DFT results

CuCd2AlTe4 (I-42m)
functional: r²SCAN+rVV10
mean atomic volume: 31 Å3/atom

LiCu3SiTe4 (Pnma)
functional: DFT-r2SCAN
mean atomic volume: 25 Å3/atom

Lu4BiSb3 (Pm-3m)
functional: r²SCAN+rVV10
mean atomic volume: 28 Å3/atom

CuSc3O6 (Ia-3)
functional: DFT-r2SCAN
mean atomic volume: 11 Å3/atom

FeSi-type RhSn
functional: DFT-r2SCAN
mean atomic volume: 17 Å3/atom
expt.: volume = 16.92 Å³/atom (diffraction)

RbCoO2 (I-42d)
functional: DFT-HSE06
mean atomic volume: 16 Å3/atom

Pd2Pt2Cu5Au11 (P4/mmm)
functional: DFT-r2SCAN
mean atomic volume: 16 Å3/atom

CaIr2O4 (Fd-3m)
functional: DFT-r2SCAN
mean atomic volume: 13 Å3/atom

Sc2V3Si4 (Pnma)
functional: DFT-r2SCAN
mean atomic volume: 15 Å3/atom

Zr2N (I4_1/amd)
functional: DFT-PBEsol
mean atomic volume: 16 Å3/atom

Sc12Co6Bi (Im-3)
functional: DFT-r2SCAN
mean atomic volume: 19 Å3/atom

Ga2Al2Ge4TeSe3 (P2/m)
functional: r²SCAN+rVV10
mean atomic volume: 25 Å3/atom

NbOF3 (Cmcm)
functional: r²SCAN+rVV10
mean atomic volume: 13 Å3/atom

Ba5Nb3O13 (P63/m)
functional: DFT-r2SCAN
mean atomic volume: 19 Å3/atom

LiCo2O4 (Fd-3m)
functional: DFT-r2SCAN
mean atomic volume: 9 Å3/atom

Hf3Cu4Sn4 (I-42m)
functional: DFT-r2SCAN
mean atomic volume: 21 Å3/atom

Al3Si33BC36 (Cm)
functional: DFT-r2SCAN
mean atomic volume: 10 Å3/atom

La2Hf2O5S2 (I4/mmm)
functional: DFT-r2SCAN
mean atomic volume: 18 Å3/atom

Mn4Sb2O9 (P-3c1)
functional: r²SCAN+U
mean atomic volume: 12 Å3/atom

ScGaB (P-6m2)
functional: DFT-r2SCAN
mean atomic volume: 15 Å3/atom

Ti3TaO2 (P-6m2)
functional: DFT-r2SCAN
mean atomic volume: 12 Å3/atom

Zr2Re7N14 (Amm2)
functional: DFT-r2SCAN
mean atomic volume: 12 Å3/atom

Mg3Mo3O8 (P2_1)
functional: r²SCAN+U
mean atomic volume: 12 Å3/atom

Sr3Bi2Al2O3 (R32)
functional: DFT-r2SCAN
mean atomic volume: 25 Å3/atom

mercury indium selenide (HgIn2Se4) (I-4)
functional: r²SCAN+rVV10
mean atomic volume: 29 Å3/atom
expt.: volume = 28.00 Å³/atom (diffraction)

K2MgAu9 (Pmmm)
functional: DFT-r2SCAN
mean atomic volume: 22 Å3/atom

LiZr3Au2N (Fd-3m)
functional: DFT-r2SCAN
mean atomic volume: 16 Å3/atom

Cs6Sc8O15 (C2/m)
functional: DFT (LDA)
mean atomic volume: 16 Å3/atom

CaMgPt6 (Fm-3m)
functional: DFT-r2SCAN
mean atomic volume: 16 Å3/atom

Ba7Ru8O32 (P-4)
functional: DFT-r2SCAN
mean atomic volume: 17 Å3/atom

Pb7LaGdTh7Cl48 (P3)
functional: r²SCAN+rVV10
mean atomic volume: 31 Å3/atom

scheelite-type erbium orthovanadate
functional: DFT-r2SCAN
mean atomic volume: 11 Å3/atom
expt.: ErVO4 (I41/amd): volume = 13.17 Å³/atom (diffraction)